Calculated properties

DFT-PBE run on BiSbSe3, nanosheet finished: cell length a = 4.123 Å, lattice parameter b = 7.145 Å, ⟨d_NN⟩ = 2.881 Å, thickness d from the bottommost to the topmost atom = 6.973 Å, average distance d_avg from Se to the 3 nearest atoms = 2.907 Å
PBEsol+D3(BJ) run on Ga4TeSe2S in P3m1, No. 156 finished: calculated largest spacing between adjacent energy levels near the Fermi level = 0.373 eV, calculated highest occupied to lowest unoccupied eigenvalue gap = 0.373 eV
DFT (LDA) run on CoFe in Imma, No. 74 (remark: doubtful: it includes the strain energy of another functional's geometry) finished: enthalpy of formation = 0.04 eV atom⁻¹
DFT-PBEsol run on Hf2N2O in C2/m, (100) surface, 4.4 Å film finished: ⟨d_NN⟩ = 2.033 Å, distance between the top and bottom atomic planes of the slab = 3.538 Å, smallest interatomic separation = 2.020 Å
PBEsol+D3(BJ) run on rutile germanium dioxide in P42/mnm, No. 136, (101) facet, 9.7 Å slab (remark: doubtful: it includes the strain energy of another functional's geometry) finished: surface energy σ = 2.10 J m-2
DFT-PBE run on W2AuAl5 in P4/mmm, No. 123, Li substitutional on Au (Li_Au), 1 of 4 replaced finished: cell length a = 3.865 Å, lattice parameter c = 8.289 Å, average bond length at the dopant site (12 nearest neighbors) = 2.729 Å, lattice volume change on a per-atom basis = -1.549 %
DFT (LDA) run on GeSi2N4 in P21/m, No. 11, Sb substitutional on Ge (Sb_Ge), 1 of 4 replaced (remark: doubtful: the moment doesn't fit the electron count, so bands are partly filled on this k-mesh) finished: cell spin magnetic moment = 0.875 μB, largest on-site spin moment = 0.165 μB
DFT-PBEsol run on silver copper sulfide (AgCuS) in Pnma, No. 62, (010) facet, 7.9 Å slab finished: surface energy σ = 0.35 J m-2
PBE+D3(BJ) run on O3I in P-1, No. 2 finished: average volume per atom = 14.0 Å³ per atom
DFT (LDA) run on HZO (HfZrO4) in P21/m, No. 11 (remark: doubtful: it includes the strain energy of another functional's geometry) finished: enthalpy of formation = -3.95 eV atom⁻¹
DFT (LDA) run on NaScSTe in R3m, No. 160 finished: enthalpy of formation = -1.57 eV atom⁻¹
DFT-PBE run on TiTaO4 in I41md, (110) surface, 4.8 Å film finished: magnetic moment = 0.17 μB per atom
MACE-MPA-0 (machine-learned potential) run on In5As3Sb2 in Imm2 finished: average volume per atom = 32.2 Å³ per atom
DFT (LDA) run on rhombohedral graphite (carbon) in R-3m, No. 166, nanosheet, 3-layer (remark: doubtful) finished: work function φ = 4.51 eV [measured: C (P63/mmc): work function 4.8 eV (film, 7 layers, Kelvin probe force microscopy in ultra-high vacuum)]
HSE06@PBE run on CaCO3 in Pnma finished: calculated band gap = 7.01 eV
vdW-DF-C09 run on Ta2Se in P4/nmm, No. 129, Nb substitutional on Ta (Nb_Ta) (8-fold site), 1 of 16 replaced finished: average DOS within approximately ±0.4 eV of the Fermi level = 0.541 states/eV per atom
HSE06@PBE run on 2H-LiNbS2, (11-20) facet, 6.7 Å slab finished: calculated band gap = 0.60 eV
revPBE+D3(BJ) run on Sb2STe2 in C2/m, No. 12, (010) facet, 6.2 Å slab finished: E_vac − E_CBM = 4.49 eV
DFT-PBE run on CsNaH2O2 in Pm, No. 6 finished: average volume per atom = 19.0 Å³ per atom
RPBE run on boron nitride (BN), nanosheet finished: E_vac − E_CBM = 0.95 eV
SevenNet-0 (machine-learned potential) run on LaYGeO5 in Pc, No. 7 finished: incompressibility = 73 GPa
DFT-PBEsol run on CoNi3Pd4 in R-3m, neutral Pd-on-Co antisite, 32-atom cell finished: average DOS within approximately ±0.4 eV of the Fermi level = 1.367 states/eV per atom, DOS spin polarization near E_F = -63.10 %, cell spin magnetic moment = 20.25 μB, largest on-site spin moment = 2.068 μB
DFT-r2SCAN run on PtNiSi2 in Pmc21, No. 26 finished: average volume per atom = 13.5 Å³ per atom
DFT-PBE run on Ge7Si in C2/m, No. 12, neutral antisite Si on the Ge sublattice (Si_Ge) (site 5 of 5), germanium-rich, 32 atoms/cell (remark: doubtful: it includes the strain energy of another functional's geometry) finished: energy of formation = -0.21 eV
r2SCAN+rVV10 run on indium (In) in P63/mmc, No. 194 (remark: doubtful) finished: avg. Fermi velocity v_F = 11.15 10⁵ m/s
DFT-PBEsol run on Ba2Ca5 in C2/m, (100) surface, 13.1 Å film finished: surface energy σ = 0.48 J m-2
DFT-PBEsol run on TiCo in Pm-3m, No. 221 finished: cell length a = 2.937 Å, mass per unit volume = 7.002 g/cm3, ⟨d_NN⟩ = 2.543 Å, smallest interatomic separation = 2.543 Å [measured: a = 2.988 Å (cubic)]
DFT-r2SCAN run on Al8PAs7 in Cm, No. 8 finished: average volume per atom = 22.6 Å³ per atom
AM05 run on Hf4TiSnSiGeO16 in Pmmm, No. 47 finished: average volume per atom = 11.2 Å³ per atom
DFT-PBE run on zinc-blende mercury sulfide, (110) facet, 18.7 Å slab finished: E_vac − E_CBM = 5.37 eV
DFT-PBEsol run on MoCoSi in F-43m, No. 216, Nb substitutional on Mo (Nb_Mo), 1 of 8 replaced finished: cell spin magnetic moment = 3.611 μB, largest on-site spin moment = 0.363 μB
DFT-PBEsol run on zinc-blende SiGe, (110) facet, d_slab = 21.5 Å, hydrogen termination finished: valence band maximum below the vacuum level = 4.38 eV